{"formula": "C3H12AlN", "sg": "R3m", "case": "at 3 GPa", "xc": "HSE06+D3", "remark": "doubtful", "mh* (harmonic average over directions) [m0]": 2.719}
{"formula": "Mg2TaN3", "sg": "C2/c, no. 15", "case": "+1.5% [010] uniaxial strain, lateral dimensions fixed", "xc": "DFT-r2SCAN", "mh* (harmonic average over directions) [m0]": 0.609, "E(ε) − E(0) [meV per atom]": 1.616, "σ_uniaxial (tensile > 0) [GPa]": 3.086}
{"formula": "Li2NbVSe4", "sg": "P-6m2, no. 187", "xc": "r2SCAN-L", "remark": "doubtful: the gap is so narrow that the bands may be inverted", "mh* (harmonic average over directions) [m0]": 0.981}
{"formula": "SeO3", "sg": "Ama2, no. 40", "xc": "r2SCAN+D3(BJ)", "mh* (harmonic average over directions) [m0]": 2.364}
{"formula": "TiWO5", "sg": "C2/c", "xc": "DFT (LDA)", "mh* (harmonic average over directions) [m0]": 2.413}
{"formula": "C12H12Cl4N2Ni", "sg": "P-1, no. 2", "xc": "rVV10", "remark": "doubtful", "mh* (harmonic average over directions) [m0]": 3.545}
{"formula": "MgMnMo2O8", "sg": "P2, no. 3", "case": "ε_biax = +0.5% in the (010) plane", "xc": "DFT-PBEsol", "mh* (harmonic average over directions) [m0]": 0.966, "largest local magnetic moment (spin contribution) [Bohr magnetons]": 4.125, "E(ε) − E(0) [meV per atom]": 0.331, "mean in-plane normal stress in the tension-positive convention [GPa]": 1.246}
{"formula": "Ca3Al3Ge2NbO14", "sg": "P321, no. 150", "xc": "DFT-PBEsol", "remark": "doubtful", "mh* (harmonic average over directions) [m0]": 2.563}
{"formula": "Cd6SSe2Te3", "sg": "Pmm2, no. 25", "xc": "DFT (LDA)", "mh* (harmonic average over directions) [m0]": 0.110}
{"formula": "C6H3Cl3", "sg": "C2/c, no. 15", "xc": "r2SCAN+rVV10", "mh* (harmonic average over directions) [m0]": 1.889}
{"formula": "Ge5SSe3Te", "sg": "R3m, no. 160", "xc": "DFT-PBEsol", "remark": "doubtful: the gap is so narrow that the bands may be inverted", "mh* (harmonic average over directions) [m0]": 0.257}
{"formula": "IrAsTe", "sg": "Pca21, no. 29", "xc": "DFT-r2SCAN", "mh* (harmonic average over directions) [m0]": 0.344, "median optical transition energy [eV]": 3.717}
{"formula": "Y4Bi2Se9", "sg": "P-1, no. 2", "case": "with the lattice vectors of Bi2Sb4Se9", "xc": "rev-vdW-DF2", "mh* (harmonic average over directions) [m0]": 0.655}
{"formula": "ordered Mg0.25Hg0.75S", "sg": "P-43m, no. 215", "xc": "DFT (LDA)", "mh* (harmonic average over directions) [m0]": 0.171, "Voigt–Reuss–Hill shear modulus [GPa]": 11.93, "modulus of elasticity (Hill average) [GPa]": 33.78, "elastic stiffness coefficient c11 [GPa]": 75.18, "elastic stiffness coefficient c12 [GPa]": 62.80}
{"formula": "WPbO4", "sg": "P213, no. 198", "xc": "r2SCAN+rVV10", "mh* (harmonic average over directions) [m0]": 4.215}
{"formula": "C2H8N2", "sg": "P21/c, no. 14", "case": "at a pressure of 3 GPa", "xc": "DFT (LDA)", "remark": "doubtful", "mh* (harmonic average over directions) [m0]": 1.030}
{"formula": "BS", "sg": "Fmm2, no. 42", "case": "with the lattice vectors of BSe", "measured": "unstrained BS (R-3m): hole mass = 0.93 m_e (in the basal plane, 295 K, micro-ARPES)", "xc": "rev-vdW-DF2", "mh* (harmonic average over directions) [m0]": 1.049, "median optical transition energy [eV]": 6.324}
{"formula": "Ga2BPAs2", "sg": "Imm2, no. 44", "case": "ε_biax = +1% in the (001) plane", "xc": "vdW-DF-cx", "mh* (harmonic average over directions) [m0]": 0.168}
{"formula": "YGaO3", "sg": "R3c", "xc": "mBJ", "mh* (harmonic average over directions) [m0]": 2.540}
{"formula": "chalcopyrite AgGaSe2", "sg": "I-42d", "case": "+2.25% shear strain between [110] and [001]", "xc": "DFT (LDA)", "remark": "doubtful: the gap is so narrow that the bands may be inverted", "mh* (harmonic average over directions) [m0]": 0.092}
{"formula": "Zn2Si2P3As", "sg": "C2, no. 5", "xc": "DFT-r2SCAN", "mh* (harmonic average over directions) [m0]": 0.265}
{"formula": "W2Mo2S2Te5Se", "sg": "Cm", "case": "-1.5% biaxial strain in the (001) plane", "xc": "r2SCAN+D3(BJ)", "mh* (harmonic average over directions) [m0]": 1.145, "E(ε) − E(0) [meV per atom]": 6.336, "mean in-plane normal stress in the tension-positive convention [GPa]": -2.866}
{"formula": "CaLa2SiO6", "sg": "R-3, no. 148", "xc": "N12", "mh* (harmonic average over directions) [m0]": 1.526}
{"formula": "LiAg2SbSe4", "sg": "P-42m, no. 111", "xc": "DFT-PBEsol", "mh* (harmonic average over directions) [m0]": 0.837, "Voigt–Reuss–Hill shear modulus [GPa]": 4.12, "modulus of elasticity (Hill average) [GPa]": 10.87, "elastic stiffness coefficient c11 [GPa]": 16.51, "elastic stiffness coefficient c12 [GPa]": 10.41}